First-principles data

CaSnSb (P4/nmm, tetragonal) | r2SCAN+rVV10 | volume per atom: 31 Å³ per atom
Ta5W (P4/mmm) | r2SCAN | volume per atom: 18 Å³ per atom
MoP (Pnma) | r2SCAN | volume per atom: 15 Å³ per atom [expt.: MoP (P-6m2): volume 14.35 Å³/atom (diffraction)]
V3AsO9 (Cc, monoclinic) | r2SCAN | volume per atom: 18 Å³ per atom